DFT results

PrTiO3 [R-3c], (0001) plane strained biaxially by +2% | GGA-PBE | a: 5.695 Å | length of lattice vector c: 13.23 Å | D_calc: 6.350 g/cm^3 | mean NN distance: 2.105 Å | shortest Ti nearest-neighbour distance: 2.020 Å | longest Ti–X distance (X = first-shell neighbor): 2.020 Å
Mg2In2O5 [P6_3/mmc] | GGA-PBE | a: 3.479 Å | length of lattice vector c: 22.88 Å | D_calc: 4.962 g/cm^3 | mean NN distance: 2.040 Å
MnP-type PdSi [Pnma], -1.5% biaxial strain in the (001) plane | GGA-PBE | a: 5.532 Å | lattice constant b: 3.421 Å | length of lattice vector c: 6.269 Å | D_calc: 7.532 g/cm^3 | mean NN distance: 2.446 Å | shortest Pd nearest-neighbour distance: 2.446 Å; vs experiment: PdSi (Pnma): a = 5.65, b = 3.4, c = 6.15 Å (powder, X-ray diffraction, on the paper's own axes); unstrained PdSi (Pnma): density 7.69 g/cm³
BaZrTe6 [Amm2] | PBE+D3(BJ) | a: 4.298 Å | lattice constant b: 4.316 Å | length of lattice vector c: 26.04 Å | D_calc: 6.834 g/cm^3 | mean NN distance: 3.080 Å | shortest Zr nearest-neighbour distance: 2.929 Å